Hf2Rh2In(100) slab (P4/mbm), film thickness 7.5 Å / DFT (r2SCAN) / work function 3.87 eV
Ge3Si (C2) / DD-RSH-CAM / calculated maximum gap around the Fermi energy 0.938 eV / calculated electronic gap between occupied and empty levels 0.938 eV
VAu3 (P4/nmm) / PET-OMAD-S (machine-learned potential) / E_form -0.01 eV atom⁻¹
Au3Cu (Pmmm) / MS-PBEl (remark: doubtful: it includes the strain energy of another functional's geometry) / E_form -0.04 eV atom⁻¹; vs measured: Au3Cu (phase not stated): formation enthalpy -16.1 kJ/mol (298 K)
Ta6W5Mo(010) slab (Immm), film thickness 6.8 Å / DFT (PBEsol) / average nearest-neighbor distance ⟨dNN⟩ 2.744 Å / height difference between the highest and lowest nuclei in the film 4.471 Å / minimum atomic pair distance r_min 2.737 Å
InGa3AlP5(100) slab (Imm2), film thickness 7.8 Å / DFT (PBEsol) / calculated electronic band gap 1.05 eV
RbK3Na2As2 (P3m1), (11-20) surface, 8.0 Å film / r2SCAN+rVV10 / surface energy γ 0.41 J/m²
6R-TaS2, vanadium dopant on a tantalum site (site 2 of 2), 1 in every 8 substituted / PBEsol+DMFT / long-time d-shell moment in the paramagnet (maximum over sites) 1.237 Bohr magnetons / instantaneous d-shell moment (maximum over sites) 2.113 Bohr magnetons
HfTi2Al2 (P4/mbm), (100) surface, 7.4 Å film / DFT (PBEsol) / work function 3.95 eV
cubic Laves phase TaCo2, point defect Sb_Co, 1 in every 16 substituted / hybrid DFT (HSE06) / electronic DOS in a window of about ±0.4 eV centered on the Fermi energy 0.429 states/eV per atom / spin polarization near the Fermi level 8.26 % / total spin moment ms of the cell 34.05 Bohr magnetons / largest on-site spin moment 2.307 Bohr magnetons
Ba2OsBiO6 (R-3) / DFT (PBEsol) (remark: not the ground state) / largest on-site spin moment 1.501 Bohr magnetons
Ga3Al3P2As4 (Pmm2), Ge substituting for Ga (next to 3 As and 1 P), 1 in 6 / hybrid DFT (HSE06) (remark: doubtful: it includes the strain energy of another functional's geometry) / substitution energy E_sub 1.88 eV
AgCuGa2TeSe3 (P1) / hybrid DFT (HSE06) / density ρ 5.617 g/cm³ / average nearest-neighbor distance ⟨dNN⟩ 2.484 Å / lattice parameter along the a axis 5.890 Å / b lattice parameter 5.954 Å / unit cell dimension c 7.011 Å / Te–neighbour distance averaged over the 4 closest atoms 2.641 Å
Ti2CSi (P6_3/mmc), point defect Ga_Si, 25% Ga-doped / SCAN / electronic DOS in a window of about ±0.4 eV centered on the Fermi energy 0.365 states/eV per atom
Co3Zn (R-3m) / DFT (r2SCAN) / minimum optical phonon frequency ω_min at the Γ point (imaginary modes negative) 92.75 cm-1
HfZrNi3 (Cmc2_1) / DFT (r2SCAN) / Hf–neighbour distance averaged over the 15 closest atoms 2.962 Å
VAu4 (Fmmm) / DFT (LDA) / electronic DOS in a window of about ±0.4 eV centered on the Fermi energy 0.708 states/eV per atom / largest on-site spin moment 1.420 Bohr magnetons; vs measured: VAu4 (I4/m): ordered moment 1 μB (for V, pulsed-field magnetization)
Ag3Al(100) slab (C2/m), film thickness 6.0 Å / hybrid DFT (HSE06) / electronic DOS in a window of about ±0.2 eV centered on the Fermi energy 0.295 states/eV per atom
SrAu2Zn2 (I4/mmm) / DFT (PBEsol) / compression modulus 75 GPa
CaLa3Pt2(110) slab (Pmc2_1), film thickness 4.3 Å / hybrid DFT (HSE06) / calculated electronic band gap 0.00 eV
τ-MnAl / PBEsol+DMFT / long-time d-shell moment in the paramagnet (maximum over sites) 2.463 Bohr magnetons / instantaneous d-shell moment (maximum over sites) 2.898 Bohr magnetons
AlB2-type CrB2(11-20) slab, film thickness 4.4 Å / DFT (PBEsol) / total magnetic moment per atom 0.12 Bohr magnetons per atom
CaMg4Rh (Pmma), Cd substituting for Mg (6-fold site), 1 in 16 / r2SCAN-L / electronic DOS in a window of about ±0.4 eV centered on the Fermi energy 0.530 states/eV per atom
Cu3Au-type TiIr3(311) slab, film thickness 3.5 Å / hybrid DFT (HSE06) / calculated electronic band gap 0.00 eV
TiVPt6 (P4/mmm) / DFT (PBEsol) / total magnetic moment per atom 0.17 Bohr magnetons per atom
Ba2Sr4TiO8 (I4/mmm) / hybrid DFT (HSE06) (remark: doubtful: the cell and its end members may not have kept one structure) / mixing energy relative to Sr6TiO8 and Ba6TiO8 in the Fm-3m structure 30.51 meV/atom
VMnNiGa (F-43m) / DFT (PBEsol) / reflectivity at 589 nm 59.45 % / real part of the complex refractive index at 193 nm 1.404 / imaginary refractive index (193 nm) 1.896
In5P3As2 (C2), point defect Ga_In (site 3 of 3), 1 in every 20 substituted / DFT (LDA) / calculated electronic gap between occupied and empty levels 0.000 eV
Hf4AlGe7 (C2), point defect Vac_Hf^{0} (next to 2 Al and 8 Ge), supercell of 48 atoms / DFT (PBEsol) / electronic DOS in a window of about ±0.4 eV centered on the Fermi energy 0.277 states/eV per atom
Rh2NiIn3 (P-3m1), (10-10) surface, 7.8 Å film / DFT (r2SCAN) / work function 4.45 eV
HfNb2WN4 (P-6m2) / DFT (PBEsol) / c33 612.7 GPa / c44 152.9 GPa / Poisson's ratio (Hill) 0.270 / longitudinal acoustic velocity (polycrystalline average) 6.953 km/s / isotropic aggregate VS 3.905 km/s / elastic Debye temperature θD 590.2 K
cubic Laves phase TiCo2, point defect Al_Ti, 1 in every 8 substituted / MS1 (remark: doubtful: it includes the strain energy of another functional's geometry) / substitution energy E_sub 0.17 eV